First-principles data

| compound | space group | system | measured | method | remark | result |
|---|---|---|---|---|---|---|
| Mg2SiO4 | Cmc21 | Ru substituting for Si, 1 in 6 | undoped Mg2SiO4 (forsterite, Pnma): band gap = 8.7 eV (300 K, normal-incidence specular reflectance) | mBEEF | doubtful | theoretical widest gap near the Fermi level 1.955 eV |
| chalcopyrite CuGaS2 | I-42d | Na substituting for Ga, 1 in 8 | undoped CuGaS2 (chalcopyrite, I-42d): band gap = 2.4 eV (direct) | r2SCAN | doubtful: the moment doesn't fit the electron count, so bands are partly filled on this k-mesh | theoretical widest gap near the Fermi level 1.357 eV; theoretical gap between filled and empty levels 0.000 eV |
| HfS3 | P21/m | Te substituting for Hf, 1 in 8 | undoped HfS3 (ZrSe3 type, P21/m): optical gap = 1.95 eV (diffuse reflectance spectroscopy) | r²SCAN+D3(BJ)-ATM | - | theoretical widest gap near the Fermi level 1.438 eV; theoretical gap between filled and empty levels 1.438 eV |
| rhombohedral Al$_4$C$_3$ | R$\bar{3}$m, #166 | - | band gap = 2.3 eV (single crystal, optical absorption) | HSE06 | - | theoretical widest gap near the Fermi level 2.171 eV; theoretical gap between filled and empty levels 2.171 eV |